First-principles data

Calculations on HfMoFe2Sb2 (hafnium molybdenum iron antimonide) (R3m, no. 160) with PET-OMat-S (machine-learned potential) yield a volume per atom of 17.8 Å³ per atom.

Calculations on a (110)-oriented surface of IrPt3 intermetallic (P4/mmm, no. 123) (5.9 Å thick layer) with GGA-PBE yield an E_vac − EF of 5.58 eV.

Calculations on AlGaPSb (Pm, no. 6) with r²SCAN yield a compression modulus of 67 GPa.

With DFT-LDA, we obtain for Ca2TiRuO6 (calcium titanium ruthenium oxide) (P4/mmm, no. 123) a compression modulus of 215 GPa.

With GGA-PBEsol, we obtain for BaSrScTaO6 (F-43m, no. 216) a Voigt–Reuss–Hill shear modulus of 98.99 GPa, a VRH Young's modulus of 247.3 GPa, a highest phonon frequency at q = 0 for the cell used in the calculation of 835.1 cm^-1, a polycrystalline Poisson's ratio ν (Hill average) of 0.249, a longitudinal acoustic velocity (polycrystalline average) of 6.646 km/s and a polycrystalline transverse sound velocity of 3.842 km/s.

With rev-vdW-DF2, we obtain for the Br(Te) defect in SnPtS2Te2 (P2/m, no. 10) (25% Br doping) a lattice constant a of 5.896 angstrom, a lattice parameter b of 3.853 angstrom, a cell parameter along the c axis of 6.629 angstrom and a relative change in mean atomic volume of 0.147 %.

Calculations on a (101)-oriented surface of Ba3In2O6 (barium indium oxide) (I4/mmm, no. 139) (8.2 Å thick layer) with rev-vdW-DF2 yield an electron affinity of 3.62 eV.

With GGA-PBEsol, we obtain for the Pd(Cu) defect in Cu (Fm-3m, no. 225) (1 of 27 replaced) an average DOS within approximately ±0.4 eV of the Fermi level of 0.278 states/eV per atom.

With rev-vdW-DF2, we obtain for Ga substituting for Si in BaAlSi (P-6m2) (25% Ga) an average DOS within approximately ±0.4 eV of the Fermi level of 0.535 states/eV per atom.

With HSE06@PBE, we obtain for the (010) surface of In2AlAs3 (Imm2) (18.9 Å film) a calculated energy gap of 1.41 eV.

Calculations on a sheet of GeCrTe3 with HSE yield an electron affinity of 4.19 eV.

With DFT-LDA, we obtain for HfPtSi2 (Pmc21) an average DOS within approximately ±0.2 eV of the Fermi level of 0.497 states/eV per atom.

Calculations on the neutral v(Sc) defect in Sc2ZnAl intermetallic (Fm-3m, no. 225) (supercell size: 32 atoms, reference: pure elements) with PET-MAD-S 1.6 (machine-learned potential) yield a ΔEf of 2.27 eV.

Calculations on wurtzite CdS(11-20) (P63mc, no. 186) (12.4 Å thick layer) with GGA-PBE yield an E_vac − E_VBM of 6.06 eV. When CdS (P63mc) is measured, the ionisation energy is 7.21 eV.

With DFT-LDA, we obtain for the Cd(Al) defect (site 5 of 6) in Al2AsP (P3m1, no. 156) (1 of 18 replaced) a substitution energy E_sub of 1.63 eV.

With GGA-PBE, we obtain for CdPb3Sn2S6 (cadmium lead tin sulfide) (Pm, no. 6) a formation energy from the elements of -0.49 eV per atom.

Calculations on VB (vanadium boride) (Fm-3m, no. 225) with DFT-LDA yield a volume per atom of 9.3 Å³ per atom. Experimentally, VB (Cmcm) has a volume of 9.43 Å³/atom (diffraction).

With GGA-PBE, we obtain for a (11-20)-oriented surface of Mg2CdZnO4 (magnesium cadmium zinc oxide) (P3m1, no. 156) (6.6 Å thick layer) an electron affinity of 3.88 eV.

Calculations on NiAs-type TiS(10-10) (11.1 Å thick layer) with GGA-PBE (remark: doubtful: it includes the strain energy of another functional's geometry) yield a surface energy γ of 1.13 J/m².

Calculations on a two-dimensional structure of Sn2TeSSe2 (P2/m, no. 10) (1-layer-thick film) with r²SCAN+D3(BJ) (remark: doubtful: it includes the strain energy of another functional's geometry) yield a formation energy from the elements of -0.29 eV per atom.

With r²SCAN+D3(BJ), we obtain for InAlO3 (indium aluminum oxide) (R32, no. 155) a volume per atom of 10.5 Å³ per atom.

Calculations on Sc3In2N5 (scandium indium nitride) (R-3m, no. 166) with SevenNet-0 (machine-learned potential) yield a compression modulus of 172 GPa.

With PBE+D3(BJ), we obtain for a two-dimensional structure of Mo3S4Se2 (Cm, no. 8) (1-layer-thick film) an average nearest-neighbor distance of 2.429 angstrom, a z_max − z_min of the atomic positions of 3.305 angstrom, a lattice constant a of 3.196 angstrom and a lattice parameter b of 16.59 angstrom.

Calculations on the (100) surface of ZrHfO4 (I-4m2) (8.0 Å film) with MACE-MPA-0 (machine-learned potential) yield a surface energy γ of 0.84 J/m².